Simulation summary

MACE-MPA-0 (machine-learned potential) gives AsInLaZn₂ [No. 129] an average volume per atom of 22.5 Å³ per atom.
PET-OMat-S (machine-learned potential) gives B₅N₈Sc₃ [No. 8] an average volume per atom of 9.6 Å³ per atom.
DFT-PBE gives GePt₂Si [No. 31] an average volume per atom of 16.1 Å³ per atom.
DFT-PBEsol gives monoclinic titanium monoxide an average volume per atom of 10.5 Å³ per atom. Experiment gives TiO (C2/m) a volume of 10.80 Å³/atom (diffraction).
DFT-PBEsol gives hafnium titanate (HfTiO₄) [No. 109] an average volume per atom of 11.3 Å³ per atom.
PW91 predicts that AlGa₃O₆ [No. 146] has an average volume per atom of 9.8 Å³ per atom.
DFT-PBEsol gives perovskite lanthanum scandate an average volume per atom of 13.1 Å³ per atom. Measurements on it find a volume of 13.31 Å³/atom (diffraction).
DFT-PBEsol predicts that GeSbTi [No. 129] has an average volume per atom of 18.3 Å³ per atom. As measured, GeSbTi (P4/nmm) has a volume of 18.76 Å³/atom (295 K, diffraction).
DFT-PBEsol gives cubic lanthanum titanium trioxide [No. 221] an average volume per atom of 11.9 Å³ per atom. Measurements on it find a volume of 12.05 Å³/atom (diffraction).
DFT-PBE predicts that WC-type MoN [P-6m2] has an average volume per atom of 10.2 Å³ per atom. When MoN (P63mc) is measured, the volume is 10.01 Å³/atom (diffraction).
DFT (LDA) predicts that rock-salt titanium mononitride has an average volume per atom of 9.1 Å³ per atom. Experimentally, it has a volume of 9.51 Å³/atom (diffraction).
DFT-PBEsol gives scandium tantalate (ScTaO₄) [No. 12] an average volume per atom of 13.6 Å³ per atom.
SevenNet-0 (machine-learned potential) predicts that tellurium (Te) [No. 221] has an average volume per atom of 32.7 Å³ per atom. As measured, Te (P3121) has a volume of 34.00 Å³/atom (diffraction).
SevenNet-l3i5 (machine-learned potential) predicts that GaN₂OP [No. 8] has an average volume per atom of 12.1 Å³ per atom.
PBE+D3(BJ) predicts that Sb₂TiZn [No. 160] has an average volume per atom of 23.9 Å³ per atom.
DFT-PBEsol gives AsB₆N₅ [No. 157] an average volume per atom of 7.0 Å³ per atom.
r²SCAN+rVV10 gives rhombohedral graphite (carbon) [No. 166] an average volume per atom of 8.7 Å³ per atom. In experiments on it, the volume is 8.74 Å³/atom (diffraction).
DFT-PBE gives WTiSi2 [P-6m2] an average volume per atom of 15.0 Å³ per atom.
DFT-PBE predicts that Al2InN3 [P-3m1] has an average volume per atom of 9.9 Å³ per atom.
DFT-PBEsol gives Ga3PAs2 [Imm2] an average volume per atom of 21.8 Å³ per atom.
DFT-PBE gives OsP₄Ru [No. 14] an average volume per atom of 15.0 Å³ per atom.
MEAM (force field) gives bcc iron an average volume per atom of 11.7 Å³ per atom. In experiments on Fe (Im-3m), the volume is 11.78 Å³/atom (diffraction).
MACE-MPA-0 (machine-learned potential) predicts that O₆Si₂Sn [No. 5] has an average volume per atom of 14.9 Å³ per atom.
SevenNet-0 (machine-learned potential) gives AlBiInP [No. 160] an average volume per atom of 30.1 Å³ per atom.